DFT results

We ran r²SCAN+D4 on As2O3 [No. 34] and found that its magnetic moment per atom is 0.00 μ_B/atom.

When CsMnCl3 [Pm-3m] is calculated with r²SCAN+U, the atomic volume is 27.0 Å³/atom. In experiments on CsMnCl3 (R3m), the volume is 28.11 Å³/atom (diffraction).

We ran r2SCAN meta-GGA on PON [Cmmm] (no spin) and found that its ρ_calc is 4.21 g/cm3 and its atomization energy per atom is 4.57 eV per atom.

We ran r²SCAN+U on FeSnF5 [I4] and found that its ρ_calc is 4.10 g/cm3 and its energy relative to the most stable decomposition products is 140 meV atom⁻¹.

We ran r2SCAN meta-GGA on Ba2Ni3O5 [No. 119] and found that its formation energy from the elements is -1.74 eV per atom.

When Li2Te [P4/nmm] is calculated with DFT (PBE), the formation energy from the elements is -0.99 eV per atom. In experiments on Li2Te (Fm-3m), the formation enthalpy is -355.64 kJ/mol, or -1.2287 eV/atom (298.15 K).

When RbCuCl2F [No. 15] is calculated with HSE06 hybrid DFT, the computed min. direct gap is 3.31 eV.

We ran HSE06 hybrid DFT on Li8SiO6 [P63cm] and found that its computed min. direct gap is 6.46 eV.

When CdScInS4 [No. 74] is calculated with r2SCAN meta-GGA, the magnetic moment per atom is 0.00 μ_B/atom.

We ran r2SCAN meta-GGA on FeSbSe [No. 14] and found that its ρ_calc is 7.90 g/cm3, its energy relative to the most stable decomposition products is 137 meV atom⁻¹ and its atomization energy per atom is 3.38 eV per atom. Experimentally, FeSbSe (P21/c) has a density of 7.65 g/cm³ (arsenopyrite type, 298 K, X-ray density).

We ran r²SCAN+rVV10 on Rb2HgO2 [No. 139] and found that its ρ_calc is 5.67 g/cm3, its energy relative to the most stable decomposition products is -237 meV atom⁻¹ and its atomization energy per atom is 2.81 eV per atom.

We ran r²SCAN+D4 on AgBiS2 [No. 166] and found that its formation energy from the elements is -0.33 eV per atom. In experiments on AgBiS2 (phase not stated), the formation enthalpy is -118.6 kJ/mol (298 K, EMF).

We ran r2SCAN meta-GGA on NiB4 [No. 58] and found that its incompressibility is 245 GPa.

When TiMnCo2C [No. 123] is calculated with r2SCAN meta-GGA, the maximum local moment m_max is 3.34 μ_B, the Js is 1.29 T, the absolute value of the spin polarization at EF is 18 % and the energy advantage of parallel spin alignment over the best alternative arrangement is 72 meV per magnetic atom.

We ran r2SCAN meta-GGA on RbNa(NO3)2 [P-6m2] and found that its magnetic moment per atom is 0.00 μ_B/atom.

We ran PBE+D3 on (SCl2)(SCl3)2(SO4) [No. 5] and found that its computed electronic band gap is 1.82 eV.

When Ca2MnCrO6 [No. 12] is calculated with r²SCAN+U, the formation energy from the elements is -2.58 eV per atom.

We ran r2SCAN meta-GGA on MnS [P4/nmm] and found that its atomic volume is 21.0 Å³/atom. In experiments on MnS (F-43m), the volume is 21.95 Å³/atom (diffraction).

When Ba3Fe2TeO9 [P63mc] is calculated with r²SCAN+U, the atomic volume is 13.8 Å³/atom.

When LiYZr2O6 [No. 31] is calculated with HSE06 hybrid DFT, the computed electronic band gap is 5.84 eV.

We ran DFT (PBE) on Ti3SnV2S4 [No. 187] and found that its maximum local moment m_max is 1.25 μ_B, its Js is 0.00 T, its absolute value of the spin polarization at EF is 0.0 % and its energy advantage of parallel spin alignment over the best alternative arrangement is -27 meV per magnetic atom.

When Eu4N2HBr [No. 166] is calculated with r2SCAN meta-GGA, the ρ_calc is 7.52 g/cm3, the energy relative to the most stable decomposition products is 5 meV atom⁻¹, the atomization energy per atom is 4.02 eV per atom and the electronic density of states at the Fermi level N(EF) is 0.71 per eV per atom.

When CeNiSi2 [No. 63] is calculated with r2SCAN meta-GGA, the atomic volume is 16.9 Å³/atom.

We ran r²SCAN+rVV10 on InCrO3 [No. 62] and found that its computed min. direct gap is 1.67 eV.

We ran PBEsol+U+V (U and V by linear response) on Mn4AsBr5 [No. 8] (element: Mn) and found that its PBEsol+U+V max. site moment is 4.43 μ_B.

When Sr5As3H [No. 193] is calculated with G0W0 with the Wannier-Mott model (from r²SCAN) (remark: with the binding by the Wannier-Mott model), the computed optical bandgap at the G0W0/BSE level is 1.64 eV.

When CaGa2 [I41/amd] is calculated with r2SCAN meta-GGA, the formation energy from the elements is -0.56 eV per atom. Measurements on CaGa2 (P63/mmc) find a formation enthalpy of -116 kJ/mol (give or take 0.05, at 298 K, by liquid-gallium solution calorimetry).

We ran PBEsol, harmonic on RbZn3As3 [No. 223] (element: Rb) and found that its softest optical mode frequency at q = 0 in GGA-PBEsol (negative if unstable) is 47 cm^-1, its ω_max(Γ) (PBEsol, no NAC) is 268 cm^-1, its lowest phonon frequency at cell-doubling q-points (PBEsol, negative if imaginary) is -28 cm^-1, its most negative phonon frequency (PBEsol, 0 if no imaginary modes) is -28 cm^-1 and its ω_max (PBEsol phonons) is 268 cm^-1.

When CsInO2 [No. 129] is calculated with r2SCAN meta-GGA, the atomic volume is 20.3 Å³/atom.

When Fe2NI [No. 33] is calculated with r²SCAN+rVV10, the magnetic moment per atom is 0.00 μ_B/atom.

We ran r2SCAN meta-GGA on Fe2RuH6 [No. 139] and found that its formation energy from the elements is 0.16 eV per atom.

When Mg3NiO4 [P4/mmm] is calculated with r²SCAN linear response, Monte Carlo, the antiferromagnetic ordering temperature T_N from linear-response exchange parameters is 199 K.